| Compound | Symmetry | System | lab value | Method | Result |
|---|---|---|---|---|---|
| fluorite-type strontium chloride | Fm-3m | uniaxial strain ε = -1.6% along [110] | unstrained SrCl2 (Fm-3m): band gap 7.5 eV (Cl K and L2) | evGW0@r2SCAN | theoretical direct band gap 8.585 eV |
| monoclinic V2CdZnCu2O8 | C2/m | - | - | r²SCAN | average ε∞ 6.117; directionally averaged long-wavelength refractive index 2.473 |